Computed values

Task: estimate the PBEsol result for CrFeCoSi (F-43m).
Answer: average DOS within approximately ±0.2 eV of the Fermi level 1.061 states/eV per atom, average band velocity magnitude at EF 1.585 10⁵ m/s, spin polarization ratio near the Fermi energy 6.51 % and maximum local spin moment 2.171 μB

Task: estimate the r2SCAN+D3(BJ) result for cadmium(II) oxide (CdO) (Fm-3m).
Answer: atomic volume 12.9 Å3/atom
In the lab, CdO (Fm-3m) shows a volume of 12.95 Å³/atom (diffraction).

Task: estimate the HSE06+D3(BJ) result for Sc3HF2Br3I3 (Cm).
Answer: theoretical band gap Eg 2.96 eV

Task: estimate the r2SCAN-L result for BaGd2O3 (P-3m1) (remark: not the ground state).
Answer: average DOS within approximately ±0.2 eV of the Fermi level 0.613 states/eV per atom, spin polarization ratio near the Fermi energy -47.21 % and maximum local spin moment 6.633 μB

Q: What does LDA give for Nb6IrSn (Pm-3)?
A: The average DOS within approximately ±0.2 eV of the Fermi level is 1.132 states/eV per atom.

Q: What does PBEsol give for La3Ni2Au (P4/mmm) (constrained to the Y3Ni2Au lattice)?
A: The average nearest-neighbor distance ⟨dNN⟩ is 2.919 Å and the La-site bond length averaged over the 14 nearest neighbours is 3.152 Å.

Q: What does MACE-MPA-0 (machine-learned potential) give for InGaAl2SbAs3 (Cm)?
A: The Voigt–Reuss–Hill shear modulus is 26.56 GPa, the E_Hill is 69.43 GPa, the highest phonon frequency at q = 0 for the cell used in the calculation is 229.6 cm⁻¹, the νH is 0.307, the polycrystalline longitudinal sound velocity is 4.074 km s⁻¹ and the transverse acoustic velocity vT in polycrystalline form is 2.150 km s⁻¹.

Task: estimate the rev-vdW-DF2 result for Ga3NAs2 (P3m1) (-1.2% biaxial strain in the (10-10) plane).
Answer: average DOS within approximately ±0.2 eV of the Fermi level 0.088 states/eV per atom

Q: What does r2SCAN give for Pb3GeO6 (R-3)?
A: The static εr is 62.0.

Q: What does HSE06 give for K3Br2ClF6 (C2/m)?
A: The formation energy is -1.79 eV/atom.

Task: estimate the DD-r2SCANH result for ordered Ga0.25Al0.75N (C2/m).
Answer: theoretical band gap Eg 5.50 eV
Measurements on Ga0.25Al0.75N (alloy, P63mc) find a band gap of 5.2 eV (film, doped, 295 K, photoluminescence).

Q: What does DD-RSH-CAM give for SrO2 (Immm)?
A: The theoretical lowest direct bandgap is 6.731 eV.

Task: estimate the rev-vdW-DF2 result for Pt2Pd2Cd (Immm).
Answer: theoretical band gap Eg 0.00 eV

Q: What does MACE-MPA-0+D3(BJ) (machine-learned potential) give for K5AuO2S (P4/mmm)?
A: The softest optical mode frequency at q = 0 (negative if unstable) is 54.38 cm⁻¹.

Task: estimate the PBEsol result for AuCu2Zn (P4/mmm).
Answer: B0 156 GPa

Q: What does PBEsol give for SrSiAs2 (I-42d) (remark: doubtful)?
A: The average electronic part of the relative permittivity is 11.69 and the long-wavelength refractive index n∞ averaged over polarisation directions is 3.420.

Task: estimate the PBEsol+SOC result for FeAlO4 (P21/c) (remark: not the ground state).
Answer: magnetic moment per atom 0.50 μB/atom

Task: estimate the r2SCAN result for CsK2Cl3 (P-3m1).
Answer: formation energy -2.21 eV/atom

Task: estimate the SevenNet-0 (machine-learned potential) result for Gd3AlC (Pm-3m) (-1.2% biaxial strain in the (001) plane).
Answer: atomic volume 23.7 Å3/atom

Task: estimate the TASK result for CsRbCaThSe4 (P2/m).
Answer: electron effective mass m* 1.04 m_e

Task: estimate the optB88-vdW result for LiGaSSe (Cm) (remark: doubtful).
Answer: electron effective mass m* 0.17 m_e

Q: What does HSE06 give for Ta4AlGe (I422)?
A: The average DOS within approximately ±0.2 eV of the Fermi level is 0.445 states/eV per atom, the Voigt–Reuss–Hill shear modulus is 119.9 GPa, the E_Hill is 301.9 GPa, the second-order elastic constant C11 is 306.4 GPa, the second-order elastic constant C12 is 183.8 GPa and the second-order elastic constant C13 is 136.5 GPa.

Task: estimate the PET-MAD-S 1.6 (machine-learned potential) result for Mg2Au3Sb (P-3m1).
Answer: Voigt–Reuss–Hill shear modulus 11.52 GPa, E_Hill 32.86 GPa, second-order elastic constant C11 118.9 GPa, second-order elastic constant C12 64.47 GPa, second-order elastic constant C13 62.95 GPa and second-order elastic constant C33 73.96 GPa

Task: estimate the PET-OMat-S (machine-learned potential) result for InAl4N4As (R3m).
Answer: second-order elastic constant C44 60.24 GPa, νH 0.292, empirical-model Hv 9.310 GPa, polycrystalline longitudinal sound velocity 6.989 km s⁻¹, transverse acoustic velocity vT in polycrystalline form 3.788 km s⁻¹ and elastic-constant Debye temperature TD 526.3 K